First-principles data

B2 GaRu, +2% biaxial strain in the (110) plane, other dimensions held; GGA-PBEsol (remark: without LO-TO splitting); highest zone-center phonon frequency 213 cm-1
fluorite CdF2 in Fm-3m, +0.8% biaxial strain in the (001) plane; MS2; calculated smallest direct gap 3.766 eV; vs experimental value: unstrained CdF2 (Fm-3m): smallest direct gap 8.4 eV